1. InS (space group No. 194), in the InSe lattice: PBE0 calculated Eg^dir 1.917 eV [experiment: unstrained InS (orthorhombic, Pnnm): smallest direct gap 2.58 eV (single crystal, 10 K, optical absorption)]